Formula	Symmetry	Case	experiment	Functional	Remark	Result
GeSi2N4	Imma	neutral N vacancy (next to 1 Ge and 3 Si), 28-atom cell, from the pure elements	-	PBEsol	-	formation enthalpy 4.35 eV
hcp Hf	P63/mmc	(10-10) surface, 8.3 Å film	Hf (hcp, P63/mmc): work function 3.9 eV (photoemission)	PBE	-	WF 3.86 eV
face-centered cubic Au	-	(311) face, 13.8 Å slab	Au (Fm-3m): mean surface energy 1.41 J/m² (near melting point)	PBE+D3(BJ)	doubtful: it includes the strain energy of another functional's geometry	surface energy per unit area 1.53 J m-2
TaS2	R-3m	free-standing 2D crystal, 2 ML	-	vdW-DF-cx	-	cleavage energy Ecl 0.54 J m-2
InGaPAs	-	(11-20) film, about 8 Å thick (on the ordered crystal's own axes), with N for the outermost As	-	PBEsol	-	computed smallest valence-to-conduction band gap at the same k-point 0.957 eV
trigonal Te	P3121	(0001) face, 11.9 Å slab	Te (P3121): ionisation energy 4.9 eV (photoemission threshold)	LAK	-	ionization potential (IP) 5.19 eV
Pb3CdSe4	R-3m	In-for-Pb substitution (In_Pb) (site 1 of 2), 1 in every 12 substituted	-	PBEsol	-	a-axis length 4.226 Å; lattice constant c 41.20 Å; average distance from the impurity site to the 6 nearest atoms 2.937 Å; relative variation of the volume per atom -0.860 %
WVS2Te2	P-6m2	In substituting for V, 1 in 4	-	PBE+D3(BJ)	-	energy of substitution 1.72 eV
Cd2SSe	R3m	-	-	WC	-	computed smallest valence-to-conduction band gap at the same k-point 0.462 eV
δ-GaSe	P63mc	free-standing 2D crystal, 2 ML	GaSe (P63mc): band gap 3.0 eV (film, 2 layers, 77 K, scanning tunnelling spectroscopy)	PBEsol+D3(BJ)	-	computed energy band gap 1.60 eV
SnO	-	F-for-O substitution (F_O) in a sheet, 25% F substitution	-	PBEsol	-	density of states within about 0.4 eV of the Fermi energy 0.399 states/eV per atom
HfNbSe4	-	Br-for-Se substitution (Br_Se) (next to 1 Hf and 2 Nb) in a sheet, 6.25% Br substitution	-	PBE	doubtful: the cells may differ in a second way, such as a distortion that only some of them made, so their differences needn't come from the stated change	WF 4.91 eV
Li2CdSiGe2	R3m	-	-	PET-OMat-S (machine-learned potential)	-	G_Hill 22.75 GPa; Hill Young's modulus EH 58.62 GPa; elastic tensor component C11 76.40 GPa; elastic tensor component C12 40.20 GPa; elastic tensor component C13 23.72 GPa; elastic tensor component C33 88.03 GPa
CdZnCl2Br2	Cm	free-standing 2D crystal, 2 ML	-	PBE0@PBE	-	computed energy band gap 5.31 eV
Ge2MoCrTe6	R3	free-standing 2D crystal, 1L nanosheet	-	PBE	-	ionization potential (IP) 4.89 eV
CdZnTe2	Cm	-	-	SevenNet-0+D3(BJ) (machine-learned potential)	-	atomic volume 31.2 Å3/atom
α-GeSe	Pnma	free-standing 2D crystal, 3 ML	-	LDA	-	cleavage energy Ecl 0.46 J m-2
Cd2SeTe	R3m	(11-20) surface, 6.7 Å film	-	HSE06@PBE	-	computed energy band gap 2.17 eV
Fe2PtPd	Pmmm	(110) face, 6.5 Å slab	-	PBEsol	-	average nearest-neighbor distance 2.595 Å; height difference between the highest and lowest nuclei in the film 4.356 Å; min. internuclear distance 2.581 Å
WMo3SeTe7	Pm	free-standing 2D crystal, 1L nanosheet	-	vdW-DF-cx	doubtful: it includes the strain energy of another functional's geometry	ΔHf -0.13 eV/atom
Al2BAs3	P3m1	neutral Al monovacancy (V_Al) (site 1 of 2), 24-site supercell	-	r²SCAN	doubtful	total magnetization of the cell 0.214 μB; maximum atom-resolved spin moment 0.021 μB
AlNbO4	Pbcn	-	-	revPBE	doubtful: it includes the strain energy of another functional's geometry	ΔHf -2.63 eV/atom
HfTiSi2O8	I-4m2	neutral Hf-on-Si antisite (site 2 of 2), 36-atom cell, from the pure elements	-	MS2	doubtful: it includes the strain energy of another functional's geometry	formation enthalpy 1.10 eV
InBi	P4/nmm	(100) face, 12.2 Å slab	-	PBEsol	doubtful	density of states within about 0.2 eV of the Fermi energy 0.489 states/eV per atom